DFT results

1. Ga2TeSe (space group R3m): PBE+D3 atomic volume 28.2 Å3/atom
2. NbW2Mo3 (space group C2/m), +0.8% (010) biaxial strain: r²SCAN atomic volume 16.2 Å3/atom
3. alpha-Ti, +1.8% [0001]/[1-100] shear strain: revPBE (remark: doubtful: differences from other cells or methods may come from unequal k-meshes, smearings or other settings; without LO-TO splitting) highest-frequency Γ mode without LO–TO splitting 177 cm-1
4. alpha-TiO: DFT-LDA (remark: doubtful) density of electronic states g(E) within roughly 0.2 eV on either side of the Fermi level 0.305 states/eV per atom
5. InBP2 (space group R3m), +2% biaxial strain in the (0001) plane: PBE+D3 energy relative to the unstrained structure 6.139 meV per atom, average in-plane normal stress (+ tensile, − compressive) 2.775 GPa
6. K5RbS6 (space group Amm2), -1.5% (100) biaxial strain: PBE+D3 computed band-gap energy 1.39 eV
7. TaTiCN (space group R3m): SevenNet-0 (machine-learned potential) atomic volume 10.5 Å3/atom
8. WMo4 (space group Fmmm), (001) plane strained biaxially by +2%, remaining dimensions unchanged: GGA-PBE density of electronic states g(E) within roughly 0.2 eV on either side of the Fermi level 0.617 states/eV per atom, energy relative to the unstrained structure 22.36 meV per atom, average in-plane normal stress (+ tensile, − compressive) 11.13 GPa
9. AuAl2Bi2 (space group C2/c), -1% [001] uniaxial strain: MACE-MPA-0 (machine-learned potential) atomic volume 24.5 Å3/atom
10. Ti2NbTaSi4 (space group Pmmm), +0.8% (010) biaxial strain: GGA-PBE atomic volume 15.5 Å3/atom
11. La2YAl3O9 (space group Cmmm): revPBE computed band-gap energy 3.31 eV
12. InGa5As3Bi3 (space group P3m1), lattice fixed to that of InGa5As3Sb3: DFT-LDA average nearest-neighbor distance 2.508 Å, average nearest-neighbor distance at the 4-coordinate Bi site 2.620 Å
13. α-quartz SiO2: r²SCAN ΔHf -3.06 eV per atom; vs measured: formation enthalpy = -910.94 kJ/mol, or -3.1471 eV/atom (alpha quartz)
14. In2NSb (space group R3m): DFT-LDA atomic volume 23.1 Å3/atom
15. AuCuSn2 (space group P-6m2): TPSS density of electronic states g(E) within roughly 0.2 eV on either side of the Fermi level 0.358 states/eV per atom
16. L12 TiAl3 (space group Pm-3m): GGA-PBEsol (remark: doubtful) ⟨vF⟩ 5.115 10⁵ m/s
17. LiGaS2 (space group P-3m1), +1.5% (0001) biaxial strain: HSE computed Eg^dir 2.973 eV; vs measured: LiGaS2 (Pna21): optical gap = 4.02 eV (at 80 K, from a Tauc plot of absorption, on a single crystal)
18. Cs2BaPbCl6 (space group P4/mmm): GGA-PBE a-axis lattice constant 5.896 Å, unit-cell edge length c 11.78 Å, density ρ 3.338 g/cm³, average nearest-neighbor distance 3.133 Å, smallest first-neighbour distance of lead 2.838 Å, distance from Pb to its farthest first-shell neighbor 2.948 Å
19. YInO3 (space group R32): vdW-DF-cx atomic volume 13.9 Å3/atom; vs measured: YInO3 (P63cm): volume = 13.86 Å³/atom (diffraction)
20. MoS2, atomically thin sheet, in-plane uniaxial ε = +1.5%, ⊥ shortest lattice translation: SCAN valence band maximum below the vacuum level 6.14 eV
21. GaNbO4 (space group P21/c): SevenNet-l3i5 (machine-learned potential) bulk modulus B0 223 GPa
22. In2AlN3 (space group P3m1), +1% (10-10) biaxial strain: GGA-PBEsol (remark: doubtful: the gap is so narrow that the bands may be crossed or inverted) computed Eg^dir 0.086 eV
23. Pt2ZnSn (space group F-43m), P = 12 GPa: GGA-PBEsol density of electronic states g(E) within roughly 0.2 eV on either side of the Fermi level 0.441 states/eV per atom, ⟨vF⟩ 7.626 10⁵ m/s
24. CSi2N4 (space group P21/m): GGA-PBE (remark: doubtful: it includes the strain energy of another functional's geometry) ΔHf -0.40 eV per atom
25. Ta2O5 (space group Pbam): SevenNet-l3i5 (machine-learned potential) ΔE (vs. I4/mmm phase) -56.75 meV per atom
26. CoNi2TeO6 (space group R3), +1.5% (0001) biaxial strain: GGA-PBE net spin moment 0.30 μB per atom
27. wurtzite CdS (space group P63mc): DFT-LDA electron band mass 0.10 m0; vs measured: electron mass = 0.21 m_e (average weighted mass)
28. Ca2VNi3O8 (space group P2/c): PBE+U atomic volume 11.8 Å3/atom
29. Sn2S3Se (space group Cm), +2.4% (100) biaxial strain: BLYP+D3(BJ) harmonic mean of the directional hole effective masses 0.614 m0
30. Ti2N2S (space group Cmc21), P = 4 GPa: r2SCAN+rVV10 computed Eg^dir 2.054 eV
31. α-Ga2O3, -1.5% (0001) biaxial strain: PET-MAD-S 1.6 (machine-learned potential) atomic volume 9.5 Å3/atom; vs measured: unstrained Ga2O3 (C2/m): volume = 10.44 Å³/atom (273 K, diffraction)
32. 2H-SiC: GW (G0W0 from LDA) computed Eg^dir 4.974 eV; vs measured: SiC (3C, F-43m): smallest direct gap = 6.0 eV (298 K)